Simulation summary

PET-OMAD-S+D3(BJ) (machine-learned potential) run on In2S3 [R-3, no. 148] finished: mean atomic volume = 22.0 Å³ per atom [observed: In2S3 (R-3c): volume 21.83 Å³/atom (diffraction)]
PBE run on NiAsSe [P213, no. 198] finished: mean atomic volume = 16.9 Å³ per atom [observed: volume 16.66 Å³/atom (diffraction)]
PBEsol+D3 run on Cd2Zn2SiGeS8 [C2/m, no. 12] finished: mean atomic volume = 19.1 Å³ per atom
PBE run on GeCSi6 [Pm, no. 6] finished: mean atomic volume = 17.9 Å³ per atom
PET-OMAD-S (machine-learned potential) run on TiTaMo2 [Imm2] finished: mean atomic volume = 15.9 Å³ per atom
SevenNet-l3i5 (machine-learned potential) run on YSc2InAlN5 [Imm2, no. 44] finished: mean atomic volume = 12.0 Å³ per atom
MACE-MPA-0 (machine-learned potential) run on NiPt [P-6m2, no. 187] finished: mean atomic volume = 13.6 Å³ per atom
PET-OMAD-S (machine-learned potential) run on MgCdSe2 [P63mc] finished: mean atomic volume = 27.2 Å³ per atom
r2SCAN run on CuZn2As2O8 [P-1] finished: mean atomic volume = 12.0 Å³ per atom [observed: volume 12.06 Å³/atom (diffraction)]
PBEsol run on CuO [P42/mmc] finished: mean atomic volume = 10.7 Å³ per atom [observed: CuO (C2/c): volume 10.11 Å³/atom (diffraction)]
PET-OMat-S (machine-learned potential) run on CsK2TeH [P4/mmm, no. 123] finished: mean atomic volume = 35.8 Å³ per atom
PBEsol run on Ni2CuTe4 [Fd-3m, no. 227] finished: mean atomic volume = 22.1 Å³ per atom
PBEsol run on Ca6As3BrCl2 [P31m] finished: mean atomic volume = 29.7 Å³ per atom
PET-OMat-S (machine-learned potential) run on Pt2Co2Cu11Ni [I4/mmm] finished: mean atomic volume = 12.2 Å³ per atom
SevenNet-0 (machine-learned potential) run on Bi4O4IBr3 [Pm, no. 6] finished: mean atomic volume = 24.1 Å³ per atom
LDA run on AgGaSbCl [R3m] finished: mean atomic volume = 26.5 Å³ per atom